First-principles data

- ZnAlPS (No. 160): DFT-PBEsol (remark: without LO-TO splitting) highest-frequency Γ mode without LO–TO splitting 453 cm-1
- CdZnS2 (P-4m2), -4.5% uniaxial strain along [100], other dimensions held: Stillinger-Weber (force field) lowest optical-branch frequency at the BZ center (negative for an imaginary mode) 139.4 cm-1
- Pb2ZrSnO6 (No. 99): DFT-PBEsol harmonic mean of the directional hole effective masses 1.006 m₀
- BaSrTbTaO6 (F-43m): DFT-PBE ρ_calc 7.134 g/cc, average nearest-neighbor distance 2.229 Å, lattice parameter a 8.505 Å, mean bond length between the Tb site and its 6 nearest neighbours 2.249 Å
- In4Ga2N3As3 (Cm): PET-OMAD-S (machine-learned potential) V/N 19.5 Å³ per atom
- SrCaFeNbO6 (F-43m), at 10 GPa: DFT-PBE lattice parameter a 7.653 Å, ρ_calc 5.519 g/cc, average nearest-neighbor distance 2.047 Å, minimum first-shell coordination distance d_min of Ca 2.706 Å, maximum distance from Ca to its first-shell neighbors 2.706 Å, volume change -7.577 %
- MgCuO2 (No. 187): r2SCAN+D4 (remark: doubtful: a missing or small moment may come from starting with too little spin, or none) density of electronic states g(E) within roughly 0.2 eV on either side of the Fermi level 0.426 states/eV per atom, mean magnitude of the group velocity on the Fermi surface 2.983 10⁵ m/s
- TaNbW2S4Se4 (P-6m2): PBE+D3(BJ) V/N 19.3 Å³ per atom
- Cu6Ir3Pt (No. 187), (0001) biaxial strain, ε = -2.4%: DFT-PBEsol lattice parameter a 2.584 Å, lattice constant c 21.61 Å, ρ_calc 15.32 g/cc, average nearest-neighbor distance 2.542 Å, minimum first-shell coordination distance d_min of Cu 2.514 Å, maximum distance from Cu to its first-shell neighbors 2.649 Å
- YSc2N3 (No. 71): DFT-PBEsol lattice parameter a 3.250 Å, b lattice parameter 4.629 Å, lattice constant c 9.775 Å, ρ_calc 4.987 g/cc, average nearest-neighbor distance 2.257 Å
- TiO2 (titanium dioxide) (No. 152), under uniaxial strain of +1.5% in the [0001] direction: GFN1-xTB (tight binding) E(ε) − E(0) 0.541 meV/atom, σ_uniaxial (tensile > 0) 0.689 GPa
- NaAlSi (No. 129), (110) biaxial strain, ε = -1%: DFT-PBE lattice parameter a 4.129 Å, lattice constant c 7.275 Å, ρ_calc 2.091 g/cc, average nearest-neighbor distance 2.745 Å, minimum first-shell coordination distance d_min of Si 2.570 Å, maximum distance from Si to its first-shell neighbors 2.570 Å; vs observed: unstrained NaAlSi (P4/nmm): a = 4.119, c = 7.362 Å (polycrystal)
- Rb3Ge3Br2ClI6 (No. 8), (001) biaxial strain, ε = -1.5%: MACE-MPA-0+D3(BJ) (machine-learned potential) E(ε) − E(0) 1.286 meV/atom, avg. in-plane stress (+ = tension) -0.357 GPa
- MgIrP2 (No. 160): PET-OMat-S (machine-learned potential) V/N 21.0 Å³ per atom
- ordered MoSe0.25Te1.75 (No. 6): DFT-HSE06 calculated energy band gap 1.09 eV
- Ni2In3 (No. 164), under 8 GPa pressure: DFT-PBE density of electronic states g(E) within roughly 0.2 eV on either side of the Fermi level 0.310 states/eV per atom
- ordered Sc0.5In0.5N (No. 25), (001) biaxial strain, ε = +1.5%: SCAN CBM effective mass 0.20 m₀
- LuB6 (lutetium hexaboride) (No. 221): BLYP E_form -0.31 eV/atom
- NbMoSe3Te (No. 156): rev-vdW-DF2 E_form -0.66 eV/atom
- ordered CoPdGe0.5Si1.5 (No. 6): revPBE (remark: doubtful: it includes the strain energy of another functional's geometry) E_form -0.41 eV/atom
- HfSe2 (hafnium diselenide) (No. 194): rVV10 V/N 25.7 Å³ per atom
- Li2AuSn (No. 216), (111) biaxial strain, ε = -1.2%: DFT-r2SCAN lattice parameter a 6.435 Å, ρ_calc 8.215 g/cc, average nearest-neighbor distance 2.772 Å, minimum first-shell coordination distance d_min of Au 2.770 Å, maximum distance from Au to its first-shell neighbors 2.836 Å, out-of-plane strain ε_⊥ for the (111) orientation 0.545 %; vs observed: unstrained Li2AuSn (F-43m): a = 6.438 Å (diffraction)
- Nb2Mo3Co3 (Amm2): DFT-PBE V/N 14.5 Å³ per atom
- ordered HgS0.25Se0.5Te0.25 (No. 8): Stillinger-Weber (force field) Voigt–Reuss–Hill shear modulus 18.08 GPa, Hill-averaged Young's modulus 48.60 GPa, Poisson's ratio ν_H in the Hill approximation 0.344, longitudinal sound velocity v_l (polycrystalline) 3.060 km/s, v_t (polycrystal) 1.492 km/s, elastic-constant Debye temperature T_D 163.1 K